First-principles data

## SnSi4Ge5 [Cm], +1.5% uniaxial strain along [001]
GFN1-xTB (tight binding) results
calculated smallest direct gap: 0.675 eV

## Al2PAs [P-4m2]
GW (G0W0@LDA) results
calculated smallest direct gap: 2.090 eV

## alpha-GeS, under uniaxial strain of -1% in the [001] direction
GW (G0W0@PBE) results
calculated smallest direct gap: 1.511 eV
observed: unstrained GeS (Pnma): smallest direct gap 1.59 eV (single crystal, 295 K, photoreflectance)

## Ag2GeTe3 [Cc]
r2SCAN meta-GGA results
remark: doubtful: the gap is so narrow that the bands may be crossed or inverted
calculated smallest direct gap: 0.155 eV

## SiO2 [P6222], +3% biaxial strain in the (11-20) plane
HSE06 hybrid DFT results
calculated smallest direct gap: 7.460 eV
observed: unstrained SiO2 (P42/mnm): optical gap 8.75 eV (single crystal, 290 K, optical absorption threshold)

## MgZnHf₂O₆ [R3, #146]
DFT-LDA results
calculated smallest direct gap: 4.650 eV

## Sb₂Se₃ [Pnma, #62], under biaxial strain of -1% in the (100) plane
PBE+D3(BJ) results
calculated smallest direct gap: 0.799 eV
observed: unstrained Sb2Se3 (orthorhombic, Pnma): smallest direct gap 1.17 eV (298 K)

## Mg₃Cd₄HgS₈ [Pm, #6]
revPBE results
calculated smallest direct gap: 1.601 eV

## Hf₂ZrTiS₈ [P4̄2m, #111]
HSE03 results
calculated smallest direct gap: 1.338 eV

## Ca₂TiSiO₆ [Fm3̄m, #225], under uniaxial strain of +2.4% in the [001] direction
DFT (PBE) results
calculated smallest direct gap: 2.296 eV

## ScBiO₂Te [I4mm, #107], under biaxial strain of -3% in the (110) plane
GW (G0W0@PBE) results
calculated smallest direct gap: 2.362 eV

## GeSi₅N₈ [I4̄, #82], under biaxial strain of +2% in the (110) plane
PBEsol+D3(BJ) results
calculated smallest direct gap: 3.256 eV